Calculated properties

[DFT-r2SCAN] AlBN₂ (P3m1), -3% biaxial strain in the (0001) plane: E_strained − E_unstrained = 30.04 meV per atom, average in-plane normal stress (+ tensile, − compressive) = -19.85 GPa
[PET-OMat-S (machine-learned potential)] Ga3AlO6 (Cm), -1.6% biaxial strain in the (001) plane: volume = 10.5 A^3/atom
[PET-OMat-S (machine-learned potential)] Co3Ni2Si10 (Immm), +1.2% uniaxial strain along [100]: E_strained − E_unstrained = 0.901 meV per atom, uniaxial stress (tension positive) = 1.877 GPa
[DFT-PBE] Ta₂AlLuSe₈ (Cm): electron effective mass m* = 0.63 m₀
[DFT (LDA)] rock-salt CaO (Fm3̄m): volume = 13.1 A^3/atom; vs expt.: volume 13.92 Å³/atom (300 K, diffraction)
[DFT-PBEsol] Cd₃CoO₄ (Pm): mean distance d_avg of the 4 nearest atoms from the Cd site = 2.195 angstrom
[DFT-PBEsol] ordered AlP₀.₅As₀.₅ (Cm), at 6 GPa (remark: doubtful): electron effective mass m* = 0.30 m₀
[PET-OMat-S (machine-learned potential)] HgZnS2 (P3m1): polycrystalline shear modulus in the Voigt-Reuss-Hill approximation = 23.48 GPa, Young's modulus (Voigt–Reuss–Hill average) = 62.04 GPa, elastic stiffness coefficient c11 = 84.34 GPa, elastic stiffness coefficient c12 = 42.34 GPa, elastic stiffness coefficient c13 = 39.31 GPa, elastic stiffness coefficient c33 = 112.9 GPa
[GFN1-xTB (tight binding)] Ge5Si7 (P3m1), -2% uniaxial strain along [1-100]: E_strained − E_unstrained = 3.225 meV per atom, uniaxial stress (tension positive) = -2.180 GPa
[DFT-PBEsol] CuCs₃O (P6₃/mmc), +0.5% uniaxial strain along [1-100] (remark: doubtful): uniaxial stress (tension positive) = 0.062 GPa
[rev-vdW-DF2] MoSnSe₄ (P3̄m1): ρ = 6.355 g/cm³, mean nearest-neighbour distance = 2.644 angstrom, unit-cell edge length a = 3.633 angstrom, c = 12.13 angstrom, mean distance d_avg of the 3 nearest atoms from the Se site = 2.644 angstrom
[DFT-r2SCAN] PtPdSi2 (Pmc21), +1% uniaxial strain along [001]: longest Pd bond length in the first coordination shell = 2.920 angstrom, mean transverse strain ε_trans = -0.297 %